Volume: calculated and measured

C6Br2F4 (P21/c). Calculations give 15.13 Å³/atom with r2SCAN+rVV10. Measurements give 15.88 Å³/atom (120 K, diffraction).

Ca2MgSi2O7 (P-421m). Calculations give 12.67 Å³/atom with PBEsol, 12.8 Å³/atom with HSE06, 13.13 Å³/atom with PBE, 12.79 Å³/atom with PBE0 and 12.15 Å³/atom with LDA. Experiment gives 12.93 Å³/atom (diffraction), 12.81 Å³/atom (diffraction), 12.81 Å³/atom (297 K, diffraction) and 12.82 Å³/atom (348 K, diffraction).

tetragonal CsPb2Cl5 (I4/mcm). Calculations give 30.52 Å³/atom with SevenNet-0+D3(BJ) (machine-learned potential), 29.56 Å³/atom with PBEsol, 29.6 Å³/atom with r2SCAN+rVV10, 32.82 Å³/atom with PBE and 31.18 Å³/atom with r2SCAN. Measurements give 30.19 Å³/atom (223 K, diffraction).

Na2HP3O9 (P-1). Calculations give 11.88 Å³/atom with r2SCAN. In the lab it is 12.55 Å³/atom (diffraction).

Ag9GaSe6 (P213). Calculations give 21.36 Å³/atom with r2SCAN+rVV10 and 21.87 Å³/atom with r2SCAN. Experiment gives 21.52 Å³/atom (diffraction).

NH4YbP2O7 (P21/c). Calculations give 11.45 Å³/atom with r2SCAN. In the lab it is 11.53 Å³/atom (120 K, diffraction).

Ta7Fe3B8 (P6/mmm). Calculations give 10.88 Å³/atom with r2SCAN and 10.95 Å³/atom with PBE. In the lab it is 10.86 Å³/atom (295 K, diffraction).

BaMg2 (P63/mmc). Calculations give 33.8 Å³/atom with PBE, 32.36 Å³/atom with PBEsol, 30.9 Å³/atom with LDA, 33.02 Å³/atom with revTPSS and 33.94 Å³/atom with r2SCAN. In the lab it is 34.16 Å³/atom (diffraction) and 34.04 Å³/atom (293 K, diffraction).